DFT results

DFT-r2SCAN gives Ta replacing Nb (site 3 of 5) in monoclinic Nb5C2N3 in No. 8 (1 in 15) a density of states within about 0.4 eV of the Fermi level of 0.430 states/eV per atom.
DFT (LDA) predicts that HfTe2 in P-3m1 (under +1.2% of biaxial strain in the (0001) plane) has a density of states within about 0.4 eV of the Fermi level of 0.283 states/eV per atom.
DFT-r2SCAN gives orthorhombic Ni6CuAgAl8 in No. 65 a density of states within about 0.4 eV of the Fermi level of 0.306 states/eV per atom.
DFT-PBEsol predicts that orthorhombic Pd3Mg3Sn2 in No. 25 has a density of states within about 0.4 eV of the Fermi level of 0.320 states/eV per atom.
SCAN gives hexagonal CaPdPb in No. 189 a density of states within about 0.4 eV of the Fermi level of 0.422 states/eV per atom.
DFT-PBEsol predicts that B replacing N in hexagonal tungsten mononitride in No. 186 (1 in 18) has a density of states within about 0.4 eV of the Fermi level of 0.565 states/eV per atom.
DFT-PBEsol gives tetragonal CaFe2PAs in No. 107 a density of states within about 0.4 eV of the Fermi level of 0.547 states/eV per atom.
vdW-DF-cx predicts that neutral Te on the Se site in hexagonal NbWSe2Te2 in No. 187 (24-atom cell) (remark: doubtful) has a density of states within about 0.4 eV of the Fermi level of 0.492 states/eV per atom.
BLYP predicts that tetragonal Sr2HfRuO6 in No. 87 has a density of states within about 0.4 eV of the Fermi level of 0.291 states/eV per atom, a spin polarisation near the Fermi level of -63.94 % and a largest spin moment on one atom of 1.330 μB.
AM05 gives monoclinic Ti4C3 in No. 12 (under +3% of biaxial strain in the (10-10) plane) a density of states within about 0.4 eV of the Fermi level of 0.621 states/eV per atom.
DFT (LDA) predicts that TiAl2 in I41/amd has a density of states within about 0.4 eV of the Fermi level of 0.461 states/eV per atom.
DFT (LDA) gives hexagonal NbSSe in No. 187 (remark: doubtful) a density of states within about 0.4 eV of the Fermi level of 0.706 states/eV per atom.
DFT-PBE gives half-Heusler MnPtSn in No. 216 a density of states within about 0.4 eV of the Fermi level of 0.559 states/eV per atom, a spin polarisation near the Fermi level of -12.39 % and a largest spin moment on one atom of 3.638 μB. In the lab, it shows an ordered moment of 3.52 μB (cubic half-Heusler, for Mn, 2 K, powder neutron diffraction).
DFT-PBEsol gives fcc cobalt a density of states within about 0.4 eV of the Fermi level of 1.103 states/eV per atom, a spin polarisation near the Fermi level of -71.51 % and a largest spin moment on one atom of 1.744 μB. When Co (cubic close-packed (fcc), nanocrystalline, Fm-3m) is measured, the ordered moment is 1.8 μB (film, 21.6 nm, for Co, 300 K, SQUID magnetometry).
AM05 predicts that Nb3W in Fm-3m has a density of states within about 0.4 eV of the Fermi level of 0.993 states/eV per atom, a highest zone-centre vibration of the computed cell of 240.4 cm⁻¹ and an energy of mixing from Nb and W in the Im-3m structure of -27.76 meV/atom.
DFT-PBEsol predicts that hexagonal Ti6BSi2 in No. 189 has a density of states within about 0.4 eV of the Fermi level of 0.700 states/eV per atom.
DFT-PBE gives Mn substituting for Ni in RuCo2Ni2 in R-3m (12.5% Mn) a density of states within about 0.4 eV of the Fermi level of 1.297 states/eV per atom, a spin polarisation near the Fermi level of -30.60 %, a net spin moment of the cell of 19.16 μB and a largest spin moment on one atom of 2.818 μB.
DFT-PBEsol predicts that Ta replacing Ti in monoclinic HfZrTi2Si8 in No. 8 (25% Ta) has a density of states within about 0.4 eV of the Fermi level of 0.328 states/eV per atom.
LAK predicts that monoclinic Ta2WCN2 in No. 6 has a density of states within about 0.4 eV of the Fermi level of 0.134 states/eV per atom.
DFT-PBEsol gives hexagonal IrRhCu6 in No. 187 a density of states within about 0.4 eV of the Fermi level of 0.837 states/eV per atom.
DFT-PBE gives a neutral Sb interstitial in GeSb2Se4 in R-3m (28-atom cell) a density of states within about 0.4 eV of the Fermi level of 0.424 states/eV per atom.
DFT-PBEsol predicts that hexagonal HfCoGa in No. 189 has a density of states within about 0.4 eV of the Fermi level of 0.672 states/eV per atom.
DFT-PBEsol predicts that neutral Re on the Ti site in tetragonal Ti2ReB2 in No. 127 (30-atom cell) has a density of states within about 0.4 eV of the Fermi level of 0.290 states/eV per atom.
DFT-PBE predicts that Cu replacing Co (6-fold site) in cubic Ti4Co7Ge6 in No. 229 (1 in 14) (remark: doubtful) has a density of states within about 0.4 eV of the Fermi level of 0.792 states/eV per atom.
DFT-PBE gives neutral O at an interstitial site in cubic Ti4C3N in No. 221 (32-atom cell) a density of states within about 0.4 eV of the Fermi level of 0.247 states/eV per atom.
RPBE gives MgAgN in Pnma a density of states within about 0.4 eV of the Fermi level of 0.155 states/eV per atom.
DFT (LDA) gives monoclinic OsNi3B4 in No. 6 a density of states within about 0.4 eV of the Fermi level of 0.370 states/eV per atom.
revPBE predicts that a neutral Al vacancy in Mg7Al in P-6m2 (48-atom cell) has a density of states within about 0.4 eV of the Fermi level of 0.403 states/eV per atom.
DFT (LDA) gives C substituting for N in ZrN in I4/mmm (under -0.75% of biaxial strain in the (001) plane, 6.25% C) a density of states within about 0.4 eV of the Fermi level of 0.311 states/eV per atom.
r2SCAN+rVV10 predicts that In4P3As in R-3m has a density of states within about 0.4 eV of the Fermi level of 0.389 states/eV per atom.
BLYP gives Zr replacing W in trigonal WMo2 in No. 164 (25% Zr) a density of states within about 0.4 eV of the Fermi level of 0.575 states/eV per atom.
r2SCAN+rVV10 gives hexagonal SnSSe in No. 187 (remark: doubtful: it relaxed to a cell whose proportions differ from the given one's by over 8%) a density of states within about 0.4 eV of the Fermi level of 0.230 states/eV per atom.